DFT results

Crystal & Symmetry & System & measured & Functional & Remark & Result \\
\hline
Ni2MoW & Pm, No. 6 & - & - & LDA & doubtful & mean Fermi velocity 3.187 10⁵ m/s \\
Al7Cu2 & P-31m, No. 162 & - & - & AM05 & - & volume 14.9 Å³/atom \\
AlGa2In3Sb6 & P-4m2, No. 115 & - & - & PET-OMat-S (machine-learned potential) & - & shear modulus (Hill average) 21.46 GPa; Young's modulus (Hill average) 54.63 GPa; elastic constant C11 72.92 GPa; elastic constant C12 17.46 GPa; elastic constant C13 30.63 GPa; elastic constant C33 57.77 GPa \\
CdHg4Se2Te3 & Imm2, No. 44 & - & - & PET-OMat-S (machine-learned potential) & - & lowest optical phonon at the zone centre (negative if imaginary) 21.43 cm⁻¹ \\
1T-TaSe2 & - & +0.8% uniaxial strain along [11-20] & - & r²SCAN+D3(BJ) & without LO-TO splitting & highest zone-center phonon 267 cm-1 \\
ScInN2 & I41/amd & - & - & PET-MAD-S 1.6 (machine-learned potential) & - & volume 11.9 Å³/atom \\
Mo3TiNb4 & P4/mmm, No. 123 & - & - & PET-MAD-S 1.6 (machine-learned potential) & - & volume 17.1 Å³/atom \\
Ba4P2O & Cmce & - & - & r²SCAN+D3(BJ)-ATM & - & formation energy -1.72 eV/atom \\
Ga2Al2PAs3 & Pmm2, No. 25 & - & - & HSE06 & - & lowest optical phonon at the zone centre (negative if imaginary) 72.64 cm⁻¹ \\
GaIn4P3Sb2 & R3m, No. 160 & - & - & HISS & - & volume 27.6 Å³/atom \\
GaIn3As3Sb & Pmm2, No. 25 & - & - & LDA & - & volume 27.6 Å³/atom \\
AlLaSi & P-6m2, No. 187 & - & AlLaSi (body-centered tetragonal, LaPtGe-type, I41md): highest zone-centre phonon = 422 cm⁻¹ (single crystal, 300 K, polarized Raman spectroscopy) & MACE-MPA-0 (machine-learned potential) & without LO-TO splitting & highest zone-center phonon 419 cm-1 \\
GaZn2SrSi & I4mm, No. 107 & - & - & PET-OMat-S (machine-learned potential) & - & shear modulus (Hill average) 41.03 GPa; Young's modulus (Hill average) 98.63 GPa; elastic constant C11 105.3 GPa; elastic constant C12 20.81 GPa; elastic constant C13 33.49 GPa; elastic constant C33 111.6 GPa \\
Li2LaLuTe4 & P2/m & - & - & r²SCAN+D3(BJ) & - & calculated smallest direct gap 1.462 eV \\
antiperovskite Mg3NSb & - & at 15 GPa & Mg3NSb (Pm-3m): smallest direct gap = 1.3 eV (film, 295 K, optical absorption onset) & PBEsol & - & calculated smallest direct gap 0.847 eV \\
CaMgSn2O6 & Imm2 & - & - & rigid-ion Morse (force field) & - & elastic Debye temperature 581.6 K \\
KSbTe2 & R-3m, No. 166 & - & - & MVS & doubtful & hole mass (harmonic mean over directions) 0.972 m_e \\
Ti3ScN4 & Cmmm, No. 65 & - & - & OFR2 & - & volume 9.8 Å³/atom \\
Zn2GeSiSb4 & I-4, No. 82 & - & - & PBEsol & - & elastic constant C44 39.41 GPa; highest zone-centre vibration of the computed cell 328.7 cm⁻¹; Poisson's ratio (Hill average) 0.264; longitudinal speed of sound in a polycrystal 4.194 km/s; transverse speed of sound in a polycrystal 2.374 km/s; elastic Debye temperature 260.3 K \\
CoV3Hf2 & R-3m, No. 166 & -2% uniaxial strain along [11-20] & - & r2SCAN & - & lattice constant a 5.088 Å; lattice constant c 12.47 Å; density 10.27 g/cm³; mean distance to the nearest neighbour 2.659 Å; shortest distance from V to its first shell of neighbours 2.497 Å; longest distance from V to its first shell of neighbours 2.546 Å \\
Zn2Cd2SnTe5 & R3m, No. 160 & - & - & PBEsol & without LO-TO splitting & highest zone-center phonon 179 cm-1 \\
Lu2N & I4_1/amd, No. 141 & - & - & r2SCAN & - & formation energy -1.26 eV/atom \\
GeSi2 & P-3m1, No. 164 & - & - & GFN1-xTB (tight binding) & - & calculated smallest direct gap 0.796 eV \\
CdBe2SSe2 & Cmc2_1, No. 36 & - & - & PBEsol & - & volume 18.9 Å³/atom \\
Sr4MgAg & P4/mmm & - & - & PBEsol & - & lowest optical phonon at the zone centre (negative if imaginary) 39.41 cm⁻¹; resistivity from phonons at 300 K (in the basal plane) 26.81 μΩ cm; resistivity from phonons at 300 K (along c) 30.26 μΩ cm; electron-phonon coupling constant λ 0.284; electrons' mean free path at 300 K 8.008 nm \\
chalcopyrite GaAgTe2 & - & -0.75% uniaxial strain along [110] & - & MACE-MPA-0 (machine-learned potential) & - & lowest optical phonon at the zone centre (negative if imaginary) 33.56 cm⁻¹ \\
SnNa2F6 & P-31m, No. 162 & - & - & HSE06 & - & calculated band gap 7.73 eV \\
AuLiCs2F6 & I4/mmm, No. 139 & +2.25% shear strain between [110] and [001] & - & r2SCAN & without LO-TO splitting & highest zone-center phonon 595 cm-1 \\
AgInSn & Ima2 & - & - & vdW-DF-C09 & - & volume 22.9 Å³/atom \\
Ru4ZrMg & F-43m, No. 216 & - & - & PET-OMat-S (machine-learned potential) & - & longitudinal speed of sound in a polycrystal 5.287 km/s; transverse speed of sound in a polycrystal 2.117 km/s; elastic Debye temperature 281.7 K \\
Mo6GeSi & Pm-3, No. 200 & - & - & rev-vdW-DF2 & - & volume 14.9 Å³/atom \\
AuRhMg4 & P4/mmm, No. 123 & - & - & PBEsol & without LO-TO splitting & highest zone-center phonon 343 cm-1 \\